Calculated properties

When β-Y2Si2O7 (C2/m) is calculated with PET-MAD-S 1.6 (machine-learned potential), the cell volume per atom is 13.0 Å³ per atom. In experiments on it, the volume is 12.92 Å³/atom (280 K, diffraction).
When rock-salt silver(I) chloride (-0.8% [001] uniaxial strain) is calculated with GFN1-xTB (tight binding), the cell volume per atom is 21.6 Å³ per atom. In the lab, unstrained AgCl (Fm-3m) shows a volume of 21.33 Å³/atom (diffraction).
We ran PET-OMAD-S (machine-learned potential) on Ti4Nb3Al9 (P4/mmm) and found that its cell volume per atom is 16.0 Å³ per atom.
We ran SevenNet-l3i5 (machine-learned potential) on Zn4TeSeS2 (Cm) and found that its cell volume per atom is 23.4 Å³ per atom.
We ran DFT-PBEsol on WMoO6 (Cmcm) and found that its cell volume per atom is 13.9 Å³ per atom.
When Hf3ZrMo8 (R3m) (+0.8% (0001) biaxial strain) is calculated with DFT-PBEsol, the cell volume per atom is 17.7 Å³ per atom.
When Ti2Mo2C3 (R3m) is calculated with DFT-r2SCAN, the cell volume per atom is 11.4 Å³ per atom.
When SiGe (R-3m) is calculated with DFT-PBE, the cell volume per atom is 22.1 Å³ per atom.
We ran DFT-PBE on HfZr3O8 (I-42m) and found that its cell volume per atom is 11.5 Å³ per atom.
When CaPdF6 (R-3) is calculated with MACE-MPA-0 (machine-learned potential), the cell volume per atom is 16.3 Å³ per atom. Experiment gives it a volume of 14.18 Å³/atom (diffraction).
We ran DFT-PBEsol on GeSi2N4 (Pm) and found that its cell volume per atom is 11.2 Å³ per atom.
When Co3Ni4Ge4 (P3m1) (+0.5% (11-20) biaxial strain) is calculated with DFT-PBEsol, the cell volume per atom is 11.9 Å³ per atom.
We ran MACE-MPA-0 (machine-learned potential) on ScCu2GaO4 (P-3m1) and found that its cell volume per atom is 12.4 Å³ per atom.
We ran PET-OMat-S (machine-learned potential) on W6PtAl (Pm-3) and found that its cell volume per atom is 15.9 Å³ per atom.
When K4CrPtF12 (R-3m) (+1% (0001) biaxial strain) is calculated with MACE-MPA-0 (machine-learned potential), the cell volume per atom is 17.8 Å³ per atom.
When Mg2Cd2SeTe3 (Amm2) is calculated with PET-MAD-S 1.6 (machine-learned potential), the cell volume per atom is 32.6 Å³ per atom.
We ran DFT-PBEsol on Ba2ZrSnO6 (P4/mmm) (-1% uniaxial strain along [001]) and found that its cell volume per atom is 14.3 Å³ per atom.
When CdCl2-type nickel dichloride (-2% (0001) biaxial strain) is calculated with DFT (LDA), the cell volume per atom is 17.4 Å³ per atom. Experimentally, unstrained NiCl2 (R-3m) has a volume of 20.31 Å³/atom (diffraction).
When ferrous selenide (P4/nmm) is calculated with DFT (LDA) (remark: doubtful), the cell volume per atom is 17.1 Å³ per atom. When it is measured, the volume is 19.65 Å³/atom (293 K, diffraction).
When CuHgO2 (P3m1) is calculated with DFT (LDA), the cell volume per atom is 13.2 Å³ per atom.
We ran DFT-PBE on TiGe (F-43m) and found that its cell volume per atom is 25.0 Å³ per atom.
We ran PET-OMat-S (machine-learned potential) on AuCuSn2 (Pmma) and found that its cell volume per atom is 21.8 Å³ per atom.
We ran DFT-PBE on Pb2CdSe3 (P-3m1) and found that its cell volume per atom is 27.8 Å³ per atom.
When TlGaBi2 (P4/mmm) is calculated with DFT-PBEsol, the cell volume per atom is 27.8 Å³ per atom.